DFT results

compound & symmetry & system & method & volume per atom [A^3/atom] & experiment \\
\hline
TaNbP2 & Cm & -0.8% biaxial strain in the (010) plane & PET-OMat-S (machine-learned potential) & 15.9 & - \\
YSc2AlN4 & Cm & +1% biaxial strain in the (001) plane & SevenNet-l3i5 (machine-learned potential) & 12.0 & - \\
Sn4GeSi7 & Cm & uniaxial strain ∥ [010]: -2% & PET-OMat-S (machine-learned potential) & 25.2 & - \\
hexagonal close-packed platinum & - & - & MS2 & 15.0 & Pt (Fm-3m): volume = 15.09 Å³/atom (diffraction) \\
NaAg4Sb2 & R-3m & +1.5% uniaxial strain along [1-100] & rev-vdW-DF2 & 23.2 & - \\
rutile TiO2 & P42/mnm & - & PBEsol & 10.3 & volume = 10.38 Å³/atom (diffraction) \\
Ag2PdBr4 & P4/mmm & - & PBE & 27.3 & - \\
TaNbN2 & Cm & - & PBE & 10.9 & - \\
SnGe3 & P63mc & uniaxial strain ∥ [0001]: -1.5% & GFN1-xTB (tight binding) & 26.0 & - \\
chlorargyrite (silver(I) chloride) & - & - & GFN1-xTB (tight binding) & 21.7 & volume = 21.33 Å³/atom (diffraction) \\
Co4NiSi10 & R-3m & +2.4% (10-10) biaxial strain & GFN1-xTB (tight binding) & 14.2 & - \\
WMoC2 & Pmm2 & uniaxial strain ∥ [010]: +0.8% & SevenNet-0 (machine-learned potential) & 10.6 & - \\
AgNbO3 & Pm-3m & - & PBE & 12.7 & AgNbO3 (Pbcm): volume = 12.15 Å³/atom (292 K, diffraction) \\
WMoN2 & P-3m1 & +2.4% (10-10) biaxial strain & WC & 10.3 & - \\
sodium tantalum oxide (NaTaO3) & R-3 & - & PBEsol & 12.9 & NaTaO3 (Pnma): volume = 12.54 Å³/atom (diffraction) \\
PbCdSe2 & R-3m & - & PBEsol & 25.3 & - \\
In2Ga2NSb3 & R3m & - & PBE & 28.6 & - \\
lead metastannate (PbSnO3) & Amm2 & - & PET-MAD-S 1.6 (machine-learned potential) & 13.8 & PbSnO3 (Fd-3m): volume = 15.39 Å³/atom (diffraction) \\
Zr3WRu2Si3 & Amm2 & - & PBEsol & 15.8 & - \\
AlBAs2 & Pmma & - & rev-vdW-DF2 & 21.6 & - \\
TiTaGe2Si2 & F222 & uniaxial strain ∥ [100]: -2.25% & PET-OMat-S (machine-learned potential) & 15.2 & - \\
InGaP2 & P3m1 & uniaxial strain ∥ [0001]: -1% & PBEsol+D3(BJ) & 22.2 & - \\
niobium monoarsenide (NbAs) & I41md & uniaxial strain ∥ [100]: +3% & PBE & 17.8 & unstrained NbAs (I41md): volume = 17.39 Å³/atom (diffraction) \\
Li2Pt7Pd7 & Cm & +1.6% biaxial strain in the (010) plane & PBE & 15.3 & - \\